Simulation summary

We ran PET-OMAD-S+D3(BJ) (machine-learned potential) on Hg4SeTe2S in Pm (Pm ordering, 46% unlike pairs) and found that its mean atomic volume is 29.0 Å3/atom. When Ni2GeSi in P21 ((001)-plane biaxial strain: +0.5%) is calculated with DFT (r2SCAN), the mean atomic volume is 12.0 Å3/atom. We ran CHGNet 0.3.0 (machine-learned potential) on CuAl in R-3m ((10-10)-plane biaxial strain: -0.5%) and found that its mean atomic volume is 14.0 Å3/atom. Experiment gives unstrained CuAl (C2/m) a volume of 14.03 Å³/atom (diffraction). We ran DFT (PBE) on rock-salt indium(III) nitride in Fm-3m and found that its mean atomic volume is 13.0 Å3/atom. Measurements on InN (P63mc) find a volume of 15.39 Å³/atom (diffraction). When MnSrOS in Pmmm is calculated with DFT (PBE), the mean atomic volume is 19.5 Å3/atom. We ran SCC-DFTB (tight binding) on hcp elemental silver in P63/mmc (hexagonal close-packed starting structure) and found that its mean atomic volume is 19.3 Å3/atom. In experiments on it, the volume is 17.81 Å³/atom (diffraction). We ran MACE-MPA-0 (machine-learned potential) on W3Al in Fm-3m and found that its mean atomic volume is 15.7 Å3/atom. When AgKO in I4/mmm is calculated with PET-OMAD-S (machine-learned potential), the mean atomic volume is 21.6 Å3/atom. Experiment gives AgKO (I4/mmm) a volume of 22.40 Å³/atom (diffraction). We ran PBE+D3(BJ) on ZrHf2Se6 in P-31m (at 3 GPa) and found that its mean atomic volume is 22.6 Å3/atom. When TiSi2O6 in C222 (-2.4% uniaxial deformation along [010]) is calculated with PET-OMat-S (machine-learned potential), the mean atomic volume is 15.9 Å3/atom. When TiAl2BaO6 in R32 (at 4.5 GPa) is calculated with DFT (PBE), the mean atomic volume is 10.8 Å3/atom. When Al3Ga3NAs5 in Pmm2 ((001)-plane biaxial strain: -1.6%) is calculated with GFN1-xTB (tight binding), the mean atomic volume is 20.4 Å3/atom. When GaSbTe3 in Immm is calculated with DFT (PBE), the mean atomic volume is 30.1 Å3/atom. We ran PET-OMAD-S (machine-learned potential) on InScN2 in Cm (-3.6% uniaxial deformation along [100]) and found that its mean atomic volume is 11.7 Å3/atom. When cadmium(II) chloride in R-3m is calculated with r2SCAN+rVV10, the mean atomic volume is 24.6 Å3/atom. Experiment gives CdCl2 (R-3m) a volume of 24.94 Å³/atom (diffraction). When titania in P42/nmc is calculated with MACE-MPA-0 (machine-learned potential), the mean atomic volume is 10.5 Å3/atom. As measured, TiO2 (P42/mnm) has a volume of 10.38 Å³/atom (diffraction). We ran DFT (PBE) on ZnHgPb6S8 in P2/m and found that its mean atomic volume is 26.8 Å3/atom. When Zn4CdS4Se in R3m is calculated with Stillinger-Weber (force field), the mean atomic volume is 21.4 Å3/atom. When cobalt metatitanate in R-3 ((10-10)-plane biaxial strain: +3%) is calculated with MACE-MPA-0 (machine-learned potential), the mean atomic volume is 11.0 Å3/atom. In experiments on unstrained CoTiO3 (R-3), the volume is 10.31 Å³/atom (diffraction). When RuRhCo2 in Cmmm (-0.8% biaxial strain in the (001) plane) is calculated with PET-OMat-S (machine-learned potential), the mean atomic volume is 12.2 Å3/atom. When AlGaInN3 in Cc (+0.8% uniaxial deformation along [010]) is calculated with PET-OMAD-S (machine-learned potential), the mean atomic volume is 12.3 Å3/atom. When BiAuH4 in Cmmm (at 4 GPa) is calculated with optB88-vdW (remark: doubtful: it relaxed to a cell whose proportions differ from the given one's by over 8%), the mean atomic volume is 12.4 Å3/atom. We ran AM05 on hcp copper (at 4.5 GPa) and found that its mean atomic volume is 11.1 Å3/atom. In experiments on Cu (Fm-3m) at ambient pressure, the volume is 11.83 Å³/atom (diffraction). We ran DFT (PBEsol) on GeSn4S2Te3 in I4mm (at 1.5 GPa) and found that its mean atomic volume is 26.6 Å3/atom.